Crystal; Space group; Case; Functional; Remark; Result; experimental value
CoPtNi2Si4; Pm; +2% uniaxial strain along [001], other dimensions held; optB88-vdW; -; N(E) within ~0.2 eV of E_F 0.292 states/eV per atom; -
Al2Ga3InN6; Cm, monoclinic; under biaxial strain of -1.5% in the (001) plane; DFT (LDA); -; "reciprocal of the direction-averaged inverse hole effective mass 0.639 mₑ; strain energy 5.890 meV/atom; average in-plane normal stress (+ tensile, − compressive) -5.446 GPa"; -
As6BaCo4; C2/c, monoclinic; -; DFT (PBE); -; magnetic moment per atom 0.0 Bohr magnetons per atom; -
CrO3V; R3c, rhombohedral; -; DFT (r2SCAN); -; maximum local spin moment 2.810 Bohr magnetons; -
Pb2ZrHfO6; Pmm2; -2% biaxial strain in the (001) plane; HSE06@PBE; -; calculated E_g 3.2 eV; -
AsBe2Li2Sb; P-6m2, hexagonal; -; DFT (PBEsol); without LO-TO splitting; highest phonon wavenumber at q = 0 (without LO–TO splitting) 643 cm⁻¹; -
TaNbMn4; Amm2; -; DFT (PBE); -; maximum local spin moment 1.030 Bohr magnetons; -
Mn2SiB; Pmn21; on the lattice of Mn2GaB; DFT (PBEsol); -; "average distance from each atom to its closest neighbor 2.127 angstrom; average distance from the Si site to its 9 nearest neighbors 2.430 angstrom"; -
YOs3AlSi; P63/mmc; -; MACE-MPA-0 (machine-learned potential); -; "G_VRH 66.42 GPa; modulus of elasticity (Hill average) 179.2 GPa; C11 270.8 GPa; C12 160.1 GPa; C13 154.8 GPa; C33 301.1 GPa"; -
CdMgS2; P3m1, trigonal; -; DFT (PBEsol); without LO-TO splitting; highest phonon wavenumber at q = 0 (without LO–TO splitting) 388 cm⁻¹; -
Ba2ZrTiO6; Fm-3m; -; rev-vdW-DF2; -; electron band mass 0.58 mₑ; -
CdSe2Zn; R3m, rhombohedral; under biaxial strain of +2% in the (0001) plane; DFT (PBEsol); without LO-TO splitting; highest phonon wavenumber at q = 0 (without LO–TO splitting) 208 cm⁻¹; -
Al3As2Sb; P3m1, trigonal; in the unit cell of Ga3As2Sb; DFT (PBEsol); -; electron band mass 0.32 mₑ; -
IMgNZn; R3m, rhombohedral; external pressure of 16 GPa; r²SCAN+SOC; -; atomic volume 15 Å³ per atom; -
GaTi2; P63/mmc, hexagonal; -; DFT (PBE); -; "cell parameter a 4.527 angstrom; cell parameter along the c axis 5.470 angstrom; volumetric mass density 5.661 g/cc; average distance from each atom to its closest neighbor 2.654 angstrom"; a = 4.514 Å (B8_2 (Ni2In type))
ZrTaCoSi2; I-4m2; -3% biaxial strain in the (001) plane; DFT (PBEsol); -; "N(E) within ~0.2 eV of E_F 0.787 states/eV per atom; spin polarisation in the vicinity of the Fermi level 6.47 %; maximum local spin moment 1.060 Bohr magnetons"; -
SrZrO3; P4mm; -; SevenNet-0 (machine-learned potential); -; ΔE_f -3.2 eV/atom; SrZrO3 (Pnma): formation enthalpy -422.6 kcal/mol (298 K)
Ge2SnTe3; P1, triclinic; ordered P1 structure with 50% unlike-atom pairs; DFT (PBE); -; ΔE_f -0.2 eV/atom; -
alpha-B3BiO6; C2, monoclinic; -; PET-MAD-S 1.6 (machine-learned potential); "doubtful: it relaxed to a cell whose proportions differ from the given one's by over 8%; without LO-TO splitting"; highest phonon wavenumber at q = 0 (without LO–TO splitting) 1436 cm⁻¹; highest zone-centre phonon 1484 cm⁻¹ (single crystal, 300 K, polarized infrared reflectivity)
C2SiTa3; P63/mmc, hexagonal; -1.5% equibiaxial strain in (0001), other strain components zero; DFT (PBEsol); -; "N(E) within ~0.4 eV of E_F 0.416 states/eV per atom; strain energy 10.56 meV/atom; average in-plane normal stress (+ tensile, − compressive) -9.225 GPa"; -
AlInN3Y; I4mm, tetragonal; external pressure of 5 GPa; DFT (PBEsol); -; "cell parameter a 3.265 angstrom; cell parameter along the c axis 13.20 angstrom; volumetric mass density 6.436 g/cc; average distance from each atom to its closest neighbor 2.081 angstrom; distance from indium to the closest atom in its first coordination shell 2.116 angstrom; longest In–X distance (X = first-shell neighbor) 2.433 angstrom"; -
O6PbRuSr2; P4/mmm, tetragonal; -; hybrid DFT (HSE06); -; calculated E_g 0.0 eV; -
N2NbTi; P2/m, monoclinic; -; PET-OMat-S (machine-learned potential); -; "G_VRH 119.5 GPa; modulus of elasticity (Hill average) 312.5 GPa; ν_VRH 0.307; longitudinal wave velocity of the polycrystalline aggregate 7.957 km s⁻¹; shear sound speed (polycrystalline) 4.197 km s⁻¹; elastic Debye temperature θ_D 641.5 K"; -
Li2MgSn; Fm-3m, cubic; -; DFT (PBE); -; "N(E) within ~0.2 eV of E_F 0.236 states/eV per atom; average Fermi velocity 8.021 10⁵ m/s"; -
rhombohedral KNbO3; -; +2% equibiaxial strain in (0001), other strain components zero; DFT (PBE); -; electron band mass 1.98 mₑ; -
AlAs5Ga7P3; Cm, monoclinic; -; MACE-MPA-0 (machine-learned potential); -; atomic volume 23 Å³ per atom; -
W2RuFe3; Ama2; -0.5% biaxial strain in the (010) plane; MACE-MPA-0 (machine-learned potential); -; "strain energy 0.836 meV/atom; average in-plane normal stress (+ tensile, − compressive) -2.112 GPa"; -
GeSi5; I-4m2, tetragonal; under biaxial strain of -1% in the (110) plane; mBJ; -; calculated E_g 1.1 eV; -
VHI; P63/mmc; at 2 GPa; PET-OMat-S (machine-learned potential); -; atomic volume 22 Å³ per atom; -
DyTaO4; P2/c; -2% uniaxial strain along [010]; r²SCANh; not the ground state; magnetic moment per atom 0.8 Bohr magnetons per atom; -
Ba2PbSnF8; P4mm; -; PBE+D3; doubtful: it includes the strain energy of another functional's geometry; ΔE_f -3.1 eV/atom; -
GaInS2; P-3m1, trigonal; under biaxial strain of -1.5% in the (0001) plane; PBE+D3(BJ); -; static dielectric constant ε_0 9; -